Al₄GaP₅ (I4̄), on the lattice of GaAl4As5
functional: hybrid DFT (HSE06)
computed lowest direct band-gap energy E_dir: 2.889 eV

CuRbCs₄O₂S (P4/mmm)
functional: DFT (r2SCAN)
computed lowest direct band-gap energy E_dir: 1.148 eV

cubic spinel zinc gallate, at 3 GPa
functional: revPBE0
computed lowest direct band-gap energy E_dir: 5.437 eV

TaTi₂YO₈ (I4̄m2), on the lattice of LaTi2TaO8
functional: DD-r2SCANH
computed lowest direct band-gap energy E_dir: 4.870 eV

LiAgS (F-43m)
functional: HSEsol
computed lowest direct band-gap energy E_dir: 1.494 eV
directionally averaged hole effective mass (harmonic mean): 0.393 m_0
Hill shear modulus: 23.18 GPa
isotropic Young's modulus in the Voigt–Reuss–Hill (VRH) scheme: 61.55 GPa
stiffness matrix element C11: 89.70 GPa
stiffness matrix element C12: 44.54 GPa

Ga₄SbAs₃ (P4̄3m)
functional: hybrid DFT (HSE06)
computed lowest direct band-gap energy E_dir: 0.785 eV
expt.: GaAs0.75Sb0.25 (alloy, F-43m): band gap 1.08 eV (film, 300 K, photoemission)

Sc7AlN8 (I4/mmm)
functional: hybrid DFT (HSE06)
computed lowest direct band-gap energy E_dir: 1.083 eV

PdSrTe (F4̄3m), on the lattice of CaPdTe
functional: hybrid DFT (HSE06)
computed lowest direct band-gap energy E_dir: 1.395 eV

Zn₂HgCd₃Te₆ (P3m1), at 0.5 GPa
functional: HISS+SOC
computed lowest direct band-gap energy E_dir: 1.141 eV

anosovite-type tantalum(V) nitride, +2.25% biaxial strain in the (010) plane, other dimensions held
functional: hybrid DFT (HSE06)
computed lowest direct band-gap energy E_dir: 2.392 eV

TiZr₂S₃Se₃ (P3m1)
functional: DFT (LDA)
computed lowest direct band-gap energy E_dir: 0.249 eV

Ba2LaTaO6 (C2/m), -1% biaxial strain in the (001) plane
functional: hybrid DFT (HSE06)
computed lowest direct band-gap energy E_dir: 5.220 eV

BiYNa₂O₄ (P2/m)
functional: r2SCANh
computed lowest direct band-gap energy E_dir: 3.444 eV

Al₂GaInN₄ (R3̄m)
functional: WC
computed lowest direct band-gap energy E_dir: 2.434 eV

ScCsS₂ (P3̄m1)
functional: DFT (PBEsol)
computed lowest direct band-gap energy E_dir: 1.855 eV

CaSr₂O₃ (P3̄m1)
functional: hybrid DFT (HSE06)
computed lowest direct band-gap energy E_dir: 5.065 eV

AlGa₃N₂P₂ (Cm)
functional: hybrid DFT (HSE06)
computed lowest direct band-gap energy E_dir: 0.957 eV
directionally averaged hole effective mass (harmonic mean): 0.384 m_0

mercury(II) cyanamide (P2₁/c), -1.2% uniaxial strain along [001]
functional: DD-RSH-CAM
computed lowest direct band-gap energy E_dir: 4.179 eV

ZnCdMgS₃ (R3m), +2% uniaxial strain along [11-20], other dimensions held
functional: HSE12s
computed lowest direct band-gap energy E_dir: 2.897 eV

calcite calcium carbonate (R3̄c), at 7.5 GPa
functional: hybrid DFT (HSE06)
computed lowest direct band-gap energy E_dir: 7.345 eV

calcium thioaluminate (I422)
functional: DFT (LDA)
computed lowest direct band-gap energy E_dir: 3.393 eV
expt.: CaAl2S4 (Fddd): band gap 4.83 eV (single crystal, 13 K, optical absorption)

Ga₂ZnSiO₆ (P3̄m1)
functional: HSE06+D3(BJ)
computed lowest direct band-gap energy E_dir: 2.512 eV

rock-salt magnesium selenide, -3% uniaxial strain along [111]
functional: hybrid DFT (HSE06)
computed lowest direct band-gap energy E_dir: 3.385 eV
expt.: unstrained MgSe (zincblende, F-43m): band gap 4.0 eV

Al₂GaSc₂N₅ (R3m), on the lattice of Sc2InAl2N5
functional: GW (G0W0 from r2SCAN)
computed lowest direct band-gap energy E_dir: 2.848 eV

silicon dioxide (P2₁), at 4 GPa
functional: hybrid DFT (HSE06)
computed lowest direct band-gap energy E_dir: 7.708 eV
expt.: SiO2 (P42/mnm) at ambient pressure: optical gap 8.75 eV (single crystal, 290 K, optical absorption threshold)

GaSbSSe₂ (P3m1)
functional: r2SCAN+rVV10
remark: doubtful: the gap is so narrow that the bands may be crossed or inverted
computed lowest direct band-gap energy E_dir: 0.599 eV

V₂GaAlO₈ (Cm)
functional: hybrid DFT (HSE06)
computed lowest direct band-gap energy E_dir: 3.866 eV

SnBaTeO₆ (P6̄c2), on the lattice of BaGeTeO6
functional: DD-r2SCANH
computed lowest direct band-gap energy E_dir: 7.130 eV

rock-salt sodium bromide, at 1.5 GPa
functional: GW (G0W0 from PBEsol)
computed lowest direct band-gap energy E_dir: 6.869 eV
expt.: NaBr (rock-salt, Fm-3m) at ambient pressure: band gap 7.5 eV (approximate)

TlVOBr3Cl (P1)
functional: hybrid DFT (HSE06)
computed lowest direct band-gap energy E_dir: 1.284 eV

Hg₄PbSe₅ (Imm2)
functional: DFT (r2SCAN)
computed lowest direct band-gap energy E_dir: 0.898 eV

PdRb₂H₆ (Fm3̄m)
functional: M05-2X
computed lowest direct band-gap energy E_dir: 6.702 eV